First-principles data

We ran PBEsol on Ba3Se2Te (No. 164) (remark: without LO-TO splitting) and found that its highest Γ-point phonon frequency is 147 cm-1.
We ran PBEsol on W2IrRh (Cmmm) (remark: without LO-TO splitting) and found that its highest Γ-point phonon frequency is 224 cm-1.
We ran PBEsol on thortveitite (Sc2Si2O7) (No. 12) (under biaxial strain of +3% in the (100) plane) (remark: without LO-TO splitting) and found that its highest Γ-point phonon frequency is 1117 cm-1.
We ran PBEsol on Heusler AlCu2Ti (+3% axial strain along [110] at fixed cross-section) (remark: without LO-TO splitting) and found that its highest Γ-point phonon frequency is 292 cm-1.
We ran SevenNet-0 (machine-learned potential) on NiBiTe (Pmn21) (remark: without LO-TO splitting) and found that its highest Γ-point phonon frequency is 163 cm-1.
When B19 PtNb (-0.8% [001] uniaxial strain) is calculated with SevenNet-0 (machine-learned potential) (remark: without LO-TO splitting), the highest Γ-point phonon frequency is 188 cm-1.
We ran PBEsol on MgZnSi (P-62m) (remark: without LO-TO splitting) and found that its highest Γ-point phonon frequency is 269 cm-1.
When B2Sc3N5 (No. 160) is calculated with PBEsol (remark: without LO-TO splitting), the highest Γ-point phonon frequency is 1109 cm-1.
In the lab, unstrained GaN (P63mc) shows a highest zone-centre phonon of 692 cm⁻¹ (300 K, inelastic x-ray scattering). When GaN (shear strain of +2.25% between the [11-20] and [1-100] directions) is calculated with PBEsol (remark: without LO-TO splitting), the highest Γ-point phonon frequency is 678 cm-1.
We ran PET-OMAD-S (machine-learned potential) on Pt2AgZn (Pmmm) (remark: without LO-TO splitting) and found that its highest Γ-point phonon frequency is 201 cm-1.
We ran PBEsol on ordered Sn0.75Si0.25O2 (No. 65) (remark: without LO-TO splitting) and found that its highest Γ-point phonon frequency is 781 cm-1.
When AlKC2O6 (No. 148) is calculated with SevenNet-0 (machine-learned potential) (remark: without LO-TO splitting), the highest Γ-point phonon frequency is 1397 cm-1.
When ZnNiCoZr (No. 216) (-0.5% [111] uniaxial strain) is calculated with HSE06 (remark: without LO-TO splitting), the highest Γ-point phonon frequency is 235 cm-1.
We ran PBEsol on VMgO3 (No. 63) (-3% [001] uniaxial strain) (remark: without LO-TO splitting) and found that its highest Γ-point phonon frequency is 979 cm-1.
We ran SevenNet-0 (machine-learned potential) on PtZr2Si2 (No. 71) (remark: without LO-TO splitting) and found that its highest Γ-point phonon frequency is 432 cm-1.
When PbAl4Co5 (No. 123) is calculated with r2SCAN (remark: without LO-TO splitting), the highest Γ-point phonon frequency is 426 cm-1.
When CGe13 (No. 119) is calculated with PET-OMat-S (machine-learned potential) (remark: without LO-TO splitting), the highest Γ-point phonon frequency is 450 cm-1.
When γ′-Ni3Al (Pm-3m) (+1.6% biaxial strain in the (001) plane) is calculated with MACE-MPA-0 (machine-learned potential) (remark: without LO-TO splitting), the highest Γ-point phonon frequency is 303 cm-1.
We ran r2SCAN+D3(BJ) on ordered TaSnS3.5Se0.5 (No. 156) (+0.75% [11-20] uniaxial strain) (remark: without LO-TO splitting) and found that its highest Γ-point phonon frequency is 385 cm-1.
We ran PBEsol on AuCdSr2 (No. 38) (remark: without LO-TO splitting) and found that its highest Γ-point phonon frequency is 132 cm-1.
We ran PET-OMat-S (machine-learned potential) on In3CuCl4 (I-42m) (remark: without LO-TO splitting) and found that its highest Γ-point phonon frequency is 211 cm-1.
We ran r2SCAN on MgZn3Se3Te (P3m1) (+1% biaxial strain in the (11-20) plane) (remark: without LO-TO splitting) and found that its highest Γ-point phonon frequency is 300 cm-1.
As measured, GaCuSe2 (I-42d) at ambient pressure has a highest zone-centre phonon of 257 cm⁻¹ (polarised infrared reflectivity). We ran r2SCAN on chalcopyrite GaCuSe2 (No. 122) (at 2 GPa) (remark: without LO-TO splitting) and found that its highest Γ-point phonon frequency is 255 cm-1.
When Y6Co4NiPd (I4/mmm) (-2.4% uniaxial strain along [100]) is calculated with r2SCAN (remark: without LO-TO splitting), the highest Γ-point phonon frequency is 200 cm-1.
When TlCs2Cl5 (No. 107) is calculated with r2SCAN+D4 (remark: without LO-TO splitting), the highest Γ-point phonon frequency is 284 cm-1.
When In2GaAl2Sb5 (Imm2) is calculated with PBEsol (remark: without LO-TO splitting), the highest Γ-point phonon frequency is 306 cm-1.
When ε-SnAg3 (No. 59) (+1.5% axial strain along [010] at fixed cross-section) is calculated with PET-MAD-S 1.6 (machine-learned potential) (remark: without LO-TO splitting), the highest Γ-point phonon frequency is 146 cm-1.
When Rh3Zn2Sb (P-3m1) is calculated with r2SCAN (remark: without LO-TO splitting), the highest Γ-point phonon frequency is 203 cm-1.
When ordered Ga0.5Al0.5As (No. 11) is calculated with r2SCAN (remark: without LO-TO splitting), the highest Γ-point phonon frequency is 363 cm-1.
When NiIrW2 (No. 25) is calculated with SOGGA11 (remark: doubtful: differences from other cells or methods may come from unequal k-meshes, smearings or other settings; without LO-TO splitting), the highest Γ-point phonon frequency is 219 cm-1.
We ran PET-OMat-S (machine-learned potential) on Al6AgSr (No. 123) (remark: without LO-TO splitting) and found that its highest Γ-point phonon frequency is 364 cm-1.
When Ta2WIr (Fm-3m) is calculated with LDA+SOC (remark: without LO-TO splitting), the highest Γ-point phonon frequency is 183 cm-1.